According to DFT (PBEsol), InLa₆Mg (P4/mmm) has a volume per atom of 31 Å³ per atom.

According to DFT (PBE), a sheet of WS2 (-1% biaxial strain in its plane) has a lowest zone-center optical phonon frequency (negative if imaginary) of 285.0 cm^-1.

According to DFT (PBE), ZnSiO₃ (C2/m) has a volume per atom of 10 Å³ per atom. Measurements on ZnSiO3 (C2/c) find a volume of 11.05 Å³/atom (diffraction).

At the r2SCAN meta-GGA level, InCs₂PBr₆ (P4/mmm) shows a ρ_calc of 4.358 g/cm³, an avg. NN distance r_NN of 2.935 Å, a unit cell dimension a of 5.546 Å, a cell parameter along the c axis of 11.04 Å and an In-site bond length averaged over the 4 nearest neighbours of 2.773 Å.

At the GW (G0W0@PBE) level, zinc-blende CdTe (F-43m) shows a theoretical lowest direct band-gap energy E_dir of 1.153 eV. When it is measured, the band gap is 1.45 eV (298 K).

At the SevenNet-l3i5 (machine-learned potential) level, LaBiAl2O6 (R32) (remark: without LO-TO splitting) shows an ω_max(Γ) of 713 cm^-1.

According to DFT (PBE), AlGa₂In₂N₅ (C222₁) (uniaxial strain ∥ [010]: +0.5%) has a unit cell dimension a of 4.692 Å, a b-axis lattice constant of 23.86 Å, a cell parameter along the c axis of 4.692 Å, a ρ_calc of 5.894 g/cm³, an avg. NN distance r_NN of 2.007 Å and a distance from nitrogen to the closest atom in its first coordination shell of 1.922 Å.

At the SevenNet-l3i5 (machine-learned potential) level, Ir4SiGe3 (R3) shows a volume per atom of 15 Å³ per atom.